Calculated properties

At the HSE06 level, YAlSbAsO$_{8}$ in I$\bar{4}$m2, No. 119 (cell parameters taken from YScSbAsO$_{8}$) shows a computed band gap of 3.11 eV.

According to DD-RSH-CAM, NaH$_{2}$N in P$\bar{4}$2$_{1}$m, No. 113 (under biaxial strain of -0.5% in the (001) plane) has a computed band gap of 6.13 eV.

According to HSE06, HfWGa in Imma has a computed band gap of 0.00 eV.

According to PBEsol, Rb$_{4}$AuCl$_{3}$ in Pm$\bar{3}$m, No. 221 (cell parameters taken from K$_{4}$AuCl$_{3}$) has a computed band gap of 3.39 eV.

According to HSE06, MgSc$_{2}$Se$_{2}$Te$_{2}$ in P1, No. 1 (cell parameters taken from MgGa$_{2}$Se$_{2}$Te$_{2}$) has a computed band gap of 2.01 eV.

According to LDA+SOC, ordered Hf$_{0.5}$Zr$_{0.5}$N in P6$_{3}$/mmc, No. 194 has a computed band gap of 0.00 eV.

According to evGW0@r2SCAN, ScAgO$_{2}$ in P6$_{3}$/mmc, No. 194 (under an applied pressure of 16 GPa) has a computed band gap of 3.96 eV. In the lab, ScAgO2 (R-3m) at ambient pressure shows an optical gap of 3.8 eV (powder, diffuse reflectance).

According to GW (G0W0 from r2SCAN), HgCd$_{2}$Zn$_{3}$Te$_{6}$ in P3m1, No. 156 has a computed band gap of 1.21 eV.

At the LDA level, PdAgO$_{2}$ in Pmmm, No. 47 shows a computed band gap of 0.00 eV.

According to HSE06, HfV2N in P4/nmm (on the lattice of TiV2N) has a computed band gap of 0.00 eV.

According to MS0, W$_{3}$Rh in Pm$\bar{3}$m, No. 221 (cell parameters taken from W$_{3}$Ag) has a computed band gap of 0.00 eV.

According to HSE06, K2MnCl4Br2 in I4/mmm (+2.4% biaxial strain in the (001) plane) has a computed band gap of 1.33 eV.

At the DD-RSH-CAM level, BeCd$_{2}$ZnS$_{4}$ in R3m, No. 160 (+2.4% [11$\bar{2}$0] uniaxial strain) shows a computed band gap of 3.10 eV.

According to LDA, Ta2WMoAs4 in Amm2 has a computed band gap of 0.00 eV.

According to r²SCAN, PbSn$_{3}$S$_{4}$ in Cmmm, No. 65 has a computed band gap of 0.00 eV.

At the r²SCAN level, GaN$_{4}$ in P$\bar{1}$, No. 2 shows a computed band gap of 0.00 eV.

According to r2SCAN+D3(BJ), GaPS3Se in P1 has a computed band gap of 2.46 eV.

According to PBEsol, YSi (yttrium monosilicide) in Cmcm, No. 63 (cell parameters taken from LuSi) has a computed band gap of 0.00 eV. Measurements on unstrained YSi (Cmcm) find a band gap of 0 eV (metallic, no gap).

At the r2SCAN+SOC level, Pd$_{9}$AgAu$_{2}$ in P$\bar{3}$m1, No. 164 shows a computed band gap of 0.00 eV.

At the HSE06 level, In$_{3}$AlP$_{2}$As$_{2}$ in P3m1, No. 156 (-4.5% [1$\bar{1}$00] uniaxial strain) shows a computed band gap of 0.91 eV.

According to BEEF-vdW, Co$_{2}$NiAl$_{3}$ in P4/mmm, No. 123 has a computed band gap of 0.00 eV.

At the SG4 level, Ir$_{3}$Ni$_{3}$Ge$_{2}$Si in P$\bar{6}$2m, No. 189 shows a computed band gap of 0.00 eV.

According to TASK, CdHgZn2Se4 in Cm has a computed band gap of 1.48 eV.

According to HSE06+D3, HHgCl3 in P-1 (at 3 GPa) has a computed band gap of 3.96 eV.

At the r²SCAN level, Cd3Zn4Se7 in R3 shows a computed band gap of 1.43 eV.

At the r2SCAN+rVV10 level, Ru2CoCu in R-3m shows a computed band gap of 0.00 eV.

According to PBEsol, Sb$_{4}$Al$_{3}$PAs$_{6}$ in R3m, No. 160 (remark: doubtful: it relaxed to a cell whose proportions differ from the given one's by over 8%) has a computed band gap of 0.00 eV.

At the B1WC level, RbBr$_{3}$ (rubidium tribromide) in P$\bar{1}$, No. 2 (cell parameters taken from KBr$_{3}$) shows a computed band gap of 2.75 eV.

According to SCAN, NaScW$_{2}$O$_{8}$ in I$\bar{4}$, No. 82 has a computed band gap of 3.76 eV.

According to HSE06, KInGe in P-6m2 has a computed band gap of 0.00 eV.

According to HSE12s, AlCd in P-3m1 (4 + 4 superlattice) has a computed band gap of 0.00 eV.

At the HSE06+D3(BJ) level, WV$_{3}$S$_{8}$ in P$\bar{6}$m2, No. 187 shows a computed band gap of 0.00 eV.